DFT results

optB88-vdW gives hexagonal zinc telluride (space group P63mc) a calculated widest band gap in the vicinity of the Fermi level of 1.004 eV and a calculated energy of the lowest unoccupied state relative to the highest occupied state of 1.004 eV. As measured, ZnTe (P63mc) has a band gap of 2.3 eV (nanostructure, micro-photoluminescence of single nanowires at room temperature). vdW-DF3-opt2 predicts that Ga5Cd3Mg (space group Fmm2) has a density of states N(E) averaged over approximately E_F ± 0.4 eV of 0.383 states/eV per atom and an energy of mixing ΔE_mix (reference states: MgCd8 and MgGa8, both in space group I4/mmm) of 27.35 meV atom⁻¹. hybrid DFT (HSE06) gives a gallium substitutional on cadmium (site 1 of 2) in ordered Mg0.25Cd0.75Te (space group Pmm2) (1 in every 12 substituted) (remark: doubtful) a total magnetization of the cell of 1 Bohr magnetons. DFT (PBEsol) predicts that a neutral Si vacancy (4-fold site) in SrRuSi3 (space group I4mm) (25-atom cell, from the pure elements) has a formation energy of 2.40 eV. hybrid DFT (HSE06) gives a zinc substitutional on silver in Ag2GeSTe2 (space group Cm) (1 in every 12 substituted) a ΔE_sub of -0.40 eV. DFT (r2SCAN) predicts that a neutral oxygen vacancy (next to 2 Ga) in GaBiO3 (space group P21/c) (40 atoms per supercell, pure elements as reference) has a formation energy of 4.37 eV. DFT (PBEsol) gives the (100) surface of CaMgCu (space group P4/nmm) (12.7 Å film) a WF of 3.28 eV. PBEsol+DMFT gives the (110) surface of Sc3CoCu2 (space group P4/mmm) (8.9 Å film) a calculated band-gap energy of 0.00 eV.